We ran GGA-PBE on tetragonal Sn3CGe2 (I-4m2, no. 119) and found that its electronic density of states near the Fermi level (within about 0.2 eV) is 0.183 states/eV per atom.
We ran GGA-PBEsol on monoclinic CuGaSi2O6 (C2/c, no. 15) and found that its average distance from the Ga site to its 4 nearest neighbors is 1.836 Å.
When ZnTe (F-43m) (-4.5% uniaxial strain along [110]) is calculated with GGA-PBE (remark: without LO-TO splitting), the highest-frequency Γ mode without LO–TO splitting is 176 cm-1. In experiments on unstrained ZnTe (F-43m), the highest zone-centre phonon is 176.8 cm⁻¹ (inelastic neutron scattering at room temperature).
We ran r2SCAN meta-GGA on Ta (Im-3m) (+4.5% biaxial strain in the (110) plane) and found that its average volume per atom is 19 Å³/atom. In experiments on unstrained Ta (Im-3m), the volume is 18.01 Å³/atom (diffraction).